tetragonal Hf4PtPd (space group P4/mmm) (+2.4% uniaxial strain along [001]) was studied in r2SCAN meta-GGA (remark: doubtful), where its energy relative to the unstrained cell equals 2.881 meV/atom.

tetragonal CaCuGa2Ge (space group I4mm) was studied in r2SCAN meta-GGA, where its resistivity from phonons at 300 K (in the basal plane) equals 8.498 μΩ cm, its resistivity from phonons at 300 K (along c) equals 39.55 μΩ cm, its electron-phonon coupling constant λ equals 0.288 and its electrons' mean free path at 300 K equals 16.71 nm.

hexagonal Zr4InN2S (space group P-6m2) was studied in SevenNet-0 (machine-learned potential), where its elastic constant C44 equals 55.12 GPa, its Poisson's ratio (Hill average) equals 0.344, its longitudinal speed of sound in a polycrystal equals 5.505 km/s, its transverse speed of sound in a polycrystal equals 2.682 km/s and its elastic Debye temperature equals 353.1 K.

monoclinic Zr2V2CN3 (space group Pm) was studied in PET-MAD-S 1.6 (machine-learned potential), where its lowest optical phonon at the zone centre (negative if imaginary) equals 128.7 cm⁻¹.

Within r2SCAN+D3(BJ), monoclinic Cd3Sc3As3SeS2 (space group Cm) (remark: doubtful) is found to have a hole mass (harmonic mean over directions) of 1.690 m_e.

trigonal InGa3Al2P6 (space group P3m1) was studied in WC, where its mean electron effective mass equals 0.17 electron masses.

Within DFT (PBEsol), rhombohedral Ta2MoWC3 (space group R3m) is found to have a lowest optical phonon at the zone centre (negative if imaginary) of 69.70 cm⁻¹, a resistivity from phonons at 300 K (in the basal plane) of 44.33 μΩ cm, a resistivity from phonons at 300 K (along c) of 73.14 μΩ cm, an electron-phonon coupling constant λ of 0.869 and an electrons' mean free path at 300 K of 2.412 nm.

Within EAM (force field), tetragonal Ti2Ni (space group I4/mmm) (-1.2% biaxial strain in the (001) plane) is found to have a volume of 15.3 Å³ per atom. Experiment gives unstrained Ti2Ni (Fd-3m) a volume of 15.11 Å³/atom (diffraction).